1. C5FeO5 (C2/c, monoclinic), ε_biax = -1.2% in the (100) plane: PET-MAD-S 1.6+D3(BJ) (machine-learned potential) volume 14.8 Å³ per atom [lab value: unstrained C5FeO5 (C2/c): volume 16.01 Å³/atom (diffraction)]
2. InNi3 (Pm-3m, cubic), +1.5% shear deformation between [001] and [110]: HSE density of states within about 0.2 eV of the Fermi level 0.321 states/eV per atom, spin polarisation near the Fermi level -3.71 %, largest spin moment on one atom 0.573 μB, energy relative to the unstrained cell 0.931 meV/atom, shear stress 1.515 GPa
3. InIrCa (Pnma, orthorhombic): MACE-MPA-0 (machine-learned potential) (remark: without LO-TO splitting) top optical phonon 183 cm⁻¹
4. LiFeO2 (I41/amd), spins up-up-down-down: r²SCAN net moment 0.00 μB per atom
5. GaZr2B (R-3m, rhombohedral): MACE-MPA-0 (machine-learned potential) volume 17.8 Å³ per atom
6. PdPtHf4 (P4/mmm, tetragonal), ε_biax = +1.5% in the (001) plane: HSE density of states within about 0.2 eV of the Fermi level 0.430 states/eV per atom
7. Ag2ZnCl4 (Ama2): HSE (remark: doubtful: it includes the strain energy of another functional's geometry) energy relative to the I-4 order 32.82 meV/atom
8. TiO2-II (Pbcn): DD-RSH-CAM calculated band gap 4.84 eV [lab value: TiO2 (Pbcn): band gap 3.18 eV (powder, nanostructure, valence-loss EELS and UV-VIS diffuse reflectance)]